Within DFT (PBEsol), In3Al2P5 (#8) is found to have a calculated band gap E_g of 1.41 eV. When In3Al2P5 (alloy, P63mc) is measured, the band gap is 2.23 eV (nanostructure, 300 K, photoluminescence).